Computed values

Experimentally, Na2WO4 (Fd-3m) has a formation enthalpy of -1543.9 kJ/mol.
Task: estimate the DFT-PBEsol result for Na2WO4 [Fd-3m].
Answer: formation enthalpy -2.17 eV atom⁻¹

When SrSi2 (I41/amd) is measured, the formation enthalpy is -120.9 kJ/mol (298 K, Knudsen effusion mass spectrometry and weight loss).
Q: What does PBE+D3 give for cubic SrSi2 (remark: doubtful: it includes the strain energy of another functional's geometry)?
A: The formation enthalpy is -0.36 eV atom⁻¹.

Task: estimate the PBE+D3(BJ) result for In9Al2GaSe12 [P31m].
Answer: formation enthalpy -0.51 eV atom⁻¹

Experimentally, VN (Fm-3m) has a formation enthalpy of -217.2 kJ/mol (298 K).
Task: estimate the MACE-MPA-0 (machine-learned potential) result for WC-type VN [P-6m2].
Answer: formation enthalpy -0.99 eV atom⁻¹